MoSe$_3$TeZr (space group P3m1, no. 156), (0001) in-plane biaxial strain of -0.5%; HSE03; theoretical band-gap energy: 0.00 eV
iridium silver telluride IrAgTe$_4$ (space group P2/m, no. 10), pressurized to 1 GPa; HSE06 hybrid DFT; theoretical band-gap energy: 0.00 eV
Al$_2$As$_3$In$_2$P (space group P-4m2, no. 115), fixed In$_2$Al$_2$PSb$_3$ cell; GW (G₀W₀@r²SCAN); theoretical band-gap energy: 0.43 eV
scheelite-type HfSiO4 (space group I41/a), -1.2% biaxial strain in the (110) plane; HSE06 hybrid DFT; theoretical band-gap energy: 6.73 eV; vs experimental value: unstrained HfSiO4 (amorphous): band gap = 6.0 eV
Li3PO4 (space group I-42m); WC; theoretical band-gap energy: 6.00 eV; vs experimental value: Li3PO4 (Pnma): optical gap = 8.16 eV (single crystal, 293 K, optical absorption edge at K = 100 cm-1)
V-Rh compound V$_2$Rh (space group Fd-3m, no. 227), fixed Fe$_2$Rh cell; DFT (PBEsol); theoretical band-gap energy: 0.00 eV
Ta4WN5 (space group P-6m2); HISS; theoretical band-gap energy: 0.00 eV
Ba-Ni-Cu compound BaNi$_3$Cu$_2$ (space group P6/mmm, no. 191); HSE06 hybrid DFT; theoretical band-gap energy: 0.00 eV
germanium carbide (GeC) (space group R-3m, no. 166), (0001) in-plane biaxial strain of -1%; HSE06 hybrid DFT; theoretical band-gap energy: 1.08 eV
B$_2$BaGeO$_6$ (space group R-3, no. 148), ε_[0001] = +0.75%, uniaxial; DD-RSH-CAM; theoretical band-gap energy: 8.48 eV
S$_3$Sn$_2$TaTe$_3$ (space group P3m1, no. 156); HSE06 hybrid DFT; theoretical band-gap energy: 0.00 eV
germanium diselenide (GeSe$_2$) (space group P4$_2$/mnm, no. 136); WC+SOC; theoretical band-gap energy: 0.00 eV; vs experimental value: GeSe2 (amorphous): optical gap = 2.18 eV (298 K, Tauc gap)
Cd$_6$MgSe$_6$Te (space group R3m, no. 160); HSE06 hybrid DFT; theoretical band-gap energy: 1.43 eV
Sc-Cu-Cd compound ScCu$_4$Cd (space group F-43m, no. 216), (110) in-plane biaxial strain of -1.2%; HSE06 hybrid DFT; theoretical band-gap energy: 0.00 eV
F$_6$GaInKNa (space group F-43m, no. 216), +4.5% shear, axes [001] and [110]; HSE06 hybrid DFT; theoretical band-gap energy: 5.08 eV
AsN$_6$PZn$_4$ (space group Cm, no. 8); HSE03; theoretical band-gap energy: 3.28 eV
B$_5$In$_2$N$_6$P (space group R3m, no. 160), fixed Ga$_2$B$_5$N$_6$P cell; DFT (PBEsol); theoretical band-gap energy: 0.00 eV
Cd$_2$S$_3$SeSn$_2$ (space group R3m, no. 160); HSE06 hybrid DFT; theoretical band-gap energy: 0.51 eV
Zr-Cu-Au-Zn compound ZrCuAuZn (space group F-43m, no. 216); HSEsol; theoretical band-gap energy: 0.00 eV
calcium peroxide (CaO$_2$) (space group C2/c, no. 15), ε_[010] = +3%, uniaxial; HSE06 hybrid DFT; theoretical band-gap energy: 5.31 eV
Be4SO7 (space group F-43m); GW (G₀W₀@HSE06); theoretical band-gap energy: 4.06 eV
lithium zinc phosphate (LiZnPO$_4$) (space group I-4, no. 82); r²SCAN0; theoretical band-gap energy: 7.35 eV
AlB$_4$N$_3$P$_2$ (space group R3m, no. 160), (0001) in-plane biaxial strain of -2%; r2SCAN meta-GGA; theoretical band-gap energy: 0.23 eV
F$_3$H$_2$P (space group Cmcm, no. 63), pressurized to 1 GPa; rVV10; theoretical band-gap energy: 6.17 eV